Computed values

At the r2SCAN+SOC level, MgNbCo<sub>2</sub> in P4/mmm, no. 123 shows a calculated band gap of 0.00 eV.

At the HSE06 hybrid DFT level, Au<sub>4</sub>PdIn in C2/m, no. 12 shows an electronic DOS in a window of about ±0.2 eV centered on the Fermi energy of 0.239 states/eV per atom.

At the r2SCAN meta-GGA level, Cu<sub>2</sub>CdSnS<sub>2</sub>Se<sub>2</sub> in Fmm2, no. 42 shows an average volume per atom of 22.8 Å^3/atom.

At the DFT (PBEsol) level, ordered AlP<sub>0.5</sub>As<sub>0.25</sub>Sb<sub>0.25</sub> in Amm2, no. 38 (+1.5% equibiaxial strain in (001)) shows an average volume per atom of 23.4 Å^3/atom.

According to r2SCAN meta-GGA, Zr<sub>2</sub>CoNi in P2<sub>1</sub>/m, no. 11 (+0.5% equibiaxial strain in (001)) has a maximum distance from Co to its first-shell neighbors of 2.803 Å and a (001) out-of-plane strain of -0.696 %.

According to PET-OMat-S (machine-learned potential), NaAlSiSe<sub>4</sub> in I-4, no. 82 (remark: without LO-TO splitting) has a highest phonon wavenumber at q = 0 (without LO–TO splitting) of 402 1/cm.

At the DFT (PBEsol) level, ZrTi3N2 in Imma (remark: without LO-TO splitting) shows a highest phonon wavenumber at q = 0 (without LO–TO splitting) of 637 1/cm.

At the DFT (PBEsol) level, AgAsN<sub>2</sub> in I-42d, no. 122 shows an average volume per atom of 12.7 Å^3/atom.

According to MS-PBEl, CsKBiF<sub>6</sub> in P3m1, no. 156 has an electronic DOS in a window of about ±0.2 eV centered on the Fermi energy of 0.552 states/eV per atom.

At the HSE12 level, LaRh2PdB in P4/mmm shows an average volume per atom of 15.5 Å^3/atom.

At the r2SCAN+SOC level, HfNi<sub>4</sub>Cu in F-43m, no. 216 (constrained to the TaNi<sub>4</sub>Cu lattice) shows an electronic DOS in a window of about ±0.2 eV centered on the Fermi energy of 0.555 states/eV per atom.

At the rev-vdW-DF2 level, YSc3Al4Pb4 in Cm (on the lattice of YSc3Al4Ge4) shows an electronic DOS in a window of about ±0.4 eV centered on the Fermi energy of 0.339 states/eV per atom.

At the r2SCAN meta-GGA level, MgZn<sub>2</sub>C<sub>3</sub>N<sub>6</sub> in C2/m, no. 12 shows a one-third of the trace of the high-frequency dielectric tensor of 4.030 and a static refractive index n(0) averaged over directions of 2.007.

At the DFT (PBEsol) level, zinc-blende AlN shows an average volume per atom of 10.5 Å^3/atom. As measured, AlN (P63mc) has a volume of 10.43 Å³/atom (diffraction).

At the DFT (PBEsol) level, BaAgAl<sub>2</sub> in R-3m, no. 166 shows a bulk resistivity × MFP, c direction of 20.22 10⁻¹⁶ Ω m², a Voigt-Reuss-Hill Poisson ratio ν<sub>VRH</sub> of 0.261, a longitudinal wave speed c<sub>L</sub> in a polycrystal of 4.106 km/s, a polycrystalline transverse sound velocity of 2.337 km/s and a θ<sub>D</sub> from the mean sound velocity of 261.2 K.

At the MS-PBEl level, NaIrSSe in R3m, no. 160 shows a calculated direct band gap of 0.683 eV.

According to HSE06 hybrid DFT, CdNiC<sub>2</sub>O<sub>6</sub> in R-3, no. 148 (under biaxial strain of +2% in the (0001) plane, other dimensions fixed) (remark: without LO-TO splitting) has a highest phonon wavenumber at q = 0 (without LO–TO splitting) of 1434 1/cm.

According to mTASK, wurtzite MgSe (under uniaxial strain of -0.75% in the [11-20] direction) has a calculated band gap of 5.83 eV. When unstrained MgSe (zinc blende, F-43m) is measured, the band gap is 4.05 eV (300 K).

According to r2SCAN meta-GGA, GaAl3P2As2 in Pmm2 (remark: without LO-TO splitting) has a highest phonon wavenumber at q = 0 (without LO–TO splitting) of 448 1/cm.

According to r2SCAN meta-GGA, LaTe<sub>2</sub> in C2/m, no. 12 (under uniaxial strain of +1.5% in the [100] direction) has an a-axis length of 9.285 Å, a length of lattice vector b of 5.781 Å, a cell length c of 8.506 Å, a theoretical density of 5.825 g/cc, a mean distance to the closest neighbouring atom of 3.114 Å and a shortest center-to-vertex distance in the Te coordination polyhedron of 2.853 Å. When unstrained LaTe2 (Fe2As structure, P4/nmm) is measured, the density is 6.82 g/cm³.

According to r2SCAN meta-GGA, InGaAlSb<sub>3</sub> in Cc, no. 9 has an average volume per atom of 31.0 Å^3/atom.

At the r2SCAN meta-GGA level, ordered Ba<sub>3</sub>In<sub>2</sub>As<sub>0.5</sub>P<sub>3.5</sub> in P1, no. 1 shows an average distance between As and its 2 nearest neighbours of 2.714 Å.

At the rigid-ion Morse (force field) level, ordered Sr<sub>0.75</sub>Ca<sub>0.25</sub>O in Pm-3m, no. 221 (under uniaxial strain of +0.5% in the [001] direction) shows an elastic strain energy of 0.218 meV/atom and a tension-positive uniaxial stress of 0.855 GPa.

According to DFT (PBEsol), Y2PtAu in Fm-3m has an average volume per atom of 21.4 Å^3/atom.

According to r2SCAN meta-GGA, YGaN<sub>2</sub> in P-4m2, no. 115 (under uniaxial strain of +1% in the [100] direction) has a cell length c of 4.818 Å, a theoretical density of 5.272 g/cc, a mean distance to the closest neighbouring atom of 2.075 Å, a shortest center-to-vertex distance in the Ga coordination polyhedron of 2.021 Å, a maximum distance from Ga to its first-shell neighbors of 2.031 Å and an average lateral strain of -0.339 %.

At the r2SCAN meta-GGA level, Ga2AlN2P in P3m1 shows an average volume per atom of 13.7 Å^3/atom.

At the HSE06 hybrid DFT level, Ba2AsP7 in P1 shows a calculated band gap of 1.18 eV.

According to PBEsol+DMFT, SrPdF<sub>6</sub> in Fm-3m, no. 225 has a highest long-lived on-site d-electron moment in the paramagnetic (PM) phase of 0.000 μ_B and a maximum short-time (τ = 0) d-shell moment of 0.995 μ_B.

At the DFT (PBEsol) level, TaRuNiCu in Pmmm, no. 47 shows a polycrystalline transverse sound velocity of 2.940 km/s and a θ<sub>D</sub> from the mean sound velocity of 415.7 K.

At the r2SCAN+SOC level, HfScAu<sub>8</sub>Zn<sub>2</sub> in P-1, no. 2 shows an average volume per atom of 17.3 Å^3/atom.

At the DFT (PBEsol) level, ordered In<sub>0.25</sub>Ga<sub>0.5</sub>Al<sub>0.25</sub>Sb in P-42m, no. 111 shows a C44 of 32.86 GPa, a Voigt-Reuss-Hill Poisson ratio ν<sub>VRH</sub> of 0.274, a Vickers hardness (empirical model) of 3.918 GPa, a longitudinal wave speed c<sub>L</sub> in a polycrystal of 3.965 km/s, a polycrystalline transverse sound velocity of 2.214 km/s and a θ<sub>D</sub> from the mean sound velocity of 235.8 K.

According to r2SCAN meta-GGA, CaY<sub>2</sub>InS in P4/mmm, no. 123 has a C33 of 130.5 GPa, a C44 of 23.65 GPa, a Voigt-Reuss-Hill Poisson ratio ν<sub>VRH</sub> of 0.234, a longitudinal wave speed c<sub>L</sub> in a polycrystal of 5.039 km/s, a polycrystalline transverse sound velocity of 2.968 km/s and a θ<sub>D</sub> from the mean sound velocity of 322.0 K.